Calculated properties

According to r²SCAN+rVV10, SiC₂F₅ [P1̄, No. 2] has a ρ_calc of 2.24 g/cm3, an energy relative to the most stable decomposition products of 58 meV atom⁻¹ and an energy of cohesion of 5.47 eV atom⁻¹.
As measured, Fe2O3 (Pna21) has an ordered moment of 3.9 μB (nanostructure, for Fe, neutron powder diffraction at 200 K) and a saturation moment per atom of 0.09378 μB (nanostructure, 5 K, SQUID magnetometry). According to r²SCAN+U+rVV10, Fe2O3 [Pna21] has a maximum on-site magnetic moment of 3.89 Bohr magnetons, a magnetisation μ0M of 0.00 T and an energy of the lowest non-ferromagnetic order relative to the ferromagnetic state of -240 meV per magnetic atom.
At the r²SCAN+U level, LiFeO(SO4) [Pnma] (element: Li) shows an E_hull after complete Li extraction of 173 meV atom⁻¹.
According to PBE, ZrSnS₃ [Pnma, No. 62] has a ΔEf of -1.13 eV atom⁻¹.